Calculated properties

At the r2SCAN level, ordered GeS0.25Te0.75 (R3m) shows a V/N of 26.5 A^3/atom.
At the Stillinger-Weber (force field) level, ordered ZnS0.5Te0.5 (I-42d) shows a V/N of 24.2 A^3/atom.
According to PET-MAD-S 1.6+D3(BJ) (machine-learned potential), C12H12N2S2 (P-1) has a V/N of 10.4 A^3/atom.
At the r2SCAN level, PbGe2SeTe2 (Immm) shows a V/N of 27.6 A^3/atom.
At the rVV10 level, C10H8N2S2 (P21/c) (under 6 GPa) shows a V/N of 8.6 A^3/atom. When C10H8N2S2 (P21/c) at ambient pressure is measured, the volume is 10.94 Å³/atom (153 K, diffraction).
At the PBEsol level, Ga6AlSb6As (R3m) (under 2 GPa) shows a V/N of 26.9 A^3/atom.
At the MS-PBEl level, OsNiF6 (R-3) shows a V/N of 13.4 A^3/atom.
At the r2SCAN level, Hg2Cd3S4Te (R3m) shows a V/N of 27.5 A^3/atom.